LDA predicts that TiSnS$_{4}$ (space group I$\bar{4}$) (remark: doubtful) has a ⟨ε$_{∞}$⟩ of 8.282.
HSE06@PBE predicts that potassium dichloroargentate(I) (space group P4/mmm) has a calculated band-gap energy of 2.88 eV.
PBE gives rosiaite-type lead metaantimonate a static dielectric constant ε$_{0}$ of 17.5.
r2SCAN predicts that aluminium arsenide (space group R$\bar{3}$m) (keeping the AlSb lattice) has a mean nearest-neighbour distance of 3.098 Å and an average of the 12 shortest interatomic distances from the As site of 3.175 Å.
r2SCAN gives a free-standing 2D crystal of VSnSe$_{4}$ a WF of 5.84 eV.
rSCAN gives ordered AlP$_{0.5}$As$_{0.5}$ (space group R3m) (biaxially strained by +0.5% in the (0001) plane) a volume of 21.8 Å³/atom.
Experiment gives Sb2Te3 (R-3m) a bulk modulus of 30.2 GPa (powder, high-pressure X-ray diffraction). PET-MAD-S 1.6+D3(BJ) (machine-learned potential) predicts that diantimony tritelluride (space group R$\bar{3}$m) has a bulk modulus B of 29 GPa.
In the lab, Mg0.5Zn0.5O (alloy) shows a band gap of 4.5 eV (film). WC gives MgZnO2 (space group R3m) a calculated band-gap energy of 1.62 eV.
PBEsol predicts that InBiS2 (space group P3m1) (at 3 GPa) has a calculated band-gap energy of 0.00 eV.
LDA predicts that dicesium oxide (space group R$\bar{3}$m) (remark: doubtful) has a ⟨ε$_{∞}$⟩ of 4.814.
PBEsol+U predicts that Ni$_{3}$SO$_{6}$ (space group R3) (AFM, alternating (10$\bar{1}$0) planes) (remark: doubtful: it includes the strain energy of another functional's geometry) has a relative energy E$_{rel}$ (FM-initialized state taken as zero) of 44.95 meV per Ni atom.
PET-OMat-S (machine-learned potential) predicts that Mn$_{3}$Fe$_{3}$Sn$_{2}$ (space group P4mm) has an elastic modulus C$_{44}$ of 96.36 GPa.
PBEsol gives In8P7As (space group Fmm2) a harmonic average of the effective mass of holes over crystal directions of 0.090 m0.
rev-vdW-DF2 gives ordered Sn$_{0.5}$Si$_{0.5}$C (space group P$\bar{6}$m2) (keeping the GeSiC$_{2}$ lattice) an elastic modulus C$_{11}$ of 572.0 GPa, an elastic modulus C$_{12}$ of 424.3 GPa, an elastic modulus C$_{13}$ of 29.87 GPa, an elastic modulus C$_{33}$ of 35.28 GPa and an elastic modulus C$_{44}$ of -18.04 GPa.
r2SCAN predicts that ordered Sc$_{0.25}$Al$_{0.75}$N (space group P3m1) (keeping the GaAl$_{3}$N$_{4}$ lattice) has a calculated direct band gap of 3.404 eV.
r2SCAN gives Tl$_{2}$MnVF$_{7}$ (space group Imma) a net spin moment of 0.64 μB/atom.
PET-OMat-S (machine-learned potential) gives Sc$_{3}$LuN (space group Pm$\bar{3}$m) (remark: without LO-TO splitting) a top zone-centre optical mode of 282 cm-1.
PBE gives HfZrSiGe (space group Pmm2) a ΔH$_{f}$ of -0.52 eV per atom.
PBEsol gives a free-standing 2D crystal of ordered HfPtSe$_{1.5}$S$_{2.5}$ (biaxially strained in plane by +1.5%) an E$_{vac}$ − E$_{VBM}$ of 5.80 eV.
LDA gives Ca$_{2}$CoSi$_{2}$O$_{7}$ (space group P$\bar{4}$2$_{1}$m) (non-spin-polarized) (remark: doubtful: it includes the strain energy of another functional's geometry) an energy relative to the ferromagnetically initialized state of 1321 meV per Co atom.
PBE predicts that delta′-niobium(III) nitride has a lowest optical phonon frequency at Γ (imaginary shown as negative) of 165.2 cm-1.
PBEsol predicts that MnFe$_{2}$Pt$_{4}$Ni$_{5}$ (space group P4mm) (uniaxial ε_[001] = +3%, ε$_{⊥}$ = 0) has a net spin moment of 1.17 μB/atom.
Experiment gives unstrained CuP2 (P21/c) a volume of 16.14 Å³/atom (diffraction). SevenNet-l3i5+D3(BJ) (machine-learned potential) gives CuP2 (space group P21/c) (+1% biaxial strain in the (010) plane) a volume of 15.4 Å³/atom.
r2SCAN+rVV10 gives molybdenum(IV) telluride (space group P2$_{1}$/m) a density of electronic states g(E) within roughly 0.4 eV on either side of the Fermi level of 0.312 states/eV per atom.